Calculated properties

Calculations on Rb2S3 [Cmc21, orthorhombic] with PBEsol yield a density of 3.037 g/cm³, a mean distance to the nearest neighbour of 2.557 Å, a lattice constant a of 7.355 Å, a lattice constant b of 10.47 Å, a lattice constant c of 7.586 Å and a mean distance from the Rb site to its first shell of neighbours of 3.406 Å. When it is measured, the density is 2.68 g/cm³ and a = 7.513, b = 10.375, c = 7.769 Å (diffraction, on the paper's own axes).

Calculations on MoW [Cmmm, orthorhombic] with PBE yield a density of states within about 0.2 eV of the Fermi level of 0.541 states/eV per atom and a mean Fermi velocity of 7.523 10⁵ m/s.

Calculations on AuO2 [Fmmm, orthorhombic] with LDA (remark: doubtful: it relaxed to a cell whose proportions differ from the given one's by over 8%) yield a density of states within about 0.2 eV of the Fermi level of 0.939 states/eV per atom and a mean Fermi velocity of 2.337 10⁵ m/s.

Calculations on cubic perovskite BaMoO3 (+2% biaxial strain in the (110) plane) with PBEsol yield an energy relative to the unstrained cell of 10.06 meV/atom and a mean in-plane stress, positive in tension of 6.288 GPa.

With LAK, we obtain for NiCu9 [P-6m2, hexagonal] (remark: doubtful: it includes the strain energy of another functional's geometry) an energy of formation of 0.0 eV/atom.

Calculations on CdSiAs2 [I-42d, tetragonal] (on the lattice of ZnSiAs2) with PBE yield a mean electron mass of 0.08 m_e.

With GW (G₀W₀@PBEsol), we obtain for ZrTiO4 [I-4m2, tetragonal] a calculated band gap of 4.0 eV. Measurements on ZrTiO4 (alloy, Pbcn) find a band gap of 3.65 eV (diffuse reflectance at room temperature).

Calculations on LuSbN2F2 [P-4m2, tetragonal] with PBE+rVV10L yield a mean electron mass of 0.24 m_e.

Calculations on a 2D sheet of NiC2N2S2 with LDA yield a calculated band gap of 0.0 eV.

Calculations on Hf2Ta3N5 [R-3m, rhombohedral] with PW91 (remark: doubtful: it includes the strain energy of another functional's geometry) yield an energy of formation of -1.4 eV/atom.

Calculations on CdZn4Se5 [I-4m2, tetragonal] (+1.6% uniaxial strain along [110], other dimensions held) with PBE yield an energy relative to the unstrained cell of 1.195 meV/atom and a uniaxial stress, positive in tension of 1.156 GPa.

Calculations on Ti3HfCN3 [R3m] with PBE yield a lattice constant a of 3.086 Å, a lattice constant c of 30.04 Å, a density of 7.562 g/cm³, a mean distance to the nearest neighbour of 2.161 Å, a shortest distance from C to its first shell of neighbours of 2.155 Å and a longest distance from C to its first shell of neighbours of 2.237 Å.